Simulation summary

Formula & Space group & System & Functional & Remark & Result & expt. \\
\hline
hexagonal YIr$_{3}$Si$_{2}$ & P6/mmm & - & HSE06 & - & density of states within about 0.2 eV of the Fermi energy 0.209 states/eV per atom; G$_{Hill}$ 137.3 GPa; aggregate Young's modulus Y (VRH) 343.2 GPa; stiffness matrix element C11 406.9 GPa; stiffness matrix element C12 105.4 GPa; stiffness matrix element C13 139.6 GPa & - \\
AsOFCl2 & P21/c & - & r2SCAN+D3(BJ) & - & average distance from the As site to its 2 nearest neighbors 1.665 Å & - \\
hexagonal Kr & P6$_{3}$/mmc & +1% uniaxial strain along [1-100] & TASK & - & electron band mass 0.54 m_e & unstrained Kr (solid, Fm-3m): electron mass 0.5 m_e (from Wannier series of methyl iodide impurity, impurity absorption spectra) \\
B1 RbF & - & - & vdW-DF-C09 & - & average volume per atom 21.8 A^3/atom & volume 22.43 Å³/atom (diffraction) \\
EuCuSF & P4/nmm & +2% uniaxial strain along [001] & TASK & - & net spin moment 1.75 μB per atom & - \\
orthorhombic PbH$_{3}$Br & Cmc2$_{1}$ & - & LDA & doubtful & hole conductivity effective mass (directional harmonic mean) 0.799 m_e & - \\
rhombohedral AgCSe$_{3}$ & R$\bar{3}$c & - & v2-sregTM & - & density of states within about 0.2 eV of the Fermi energy 0.424 states/eV per atom & - \\
orthorhombic ZrCoNi & Cmcm & on the lattice of TaCoNi & HSE06 & - & Debye temperature from elastic wave velocities 402.0 K & - \\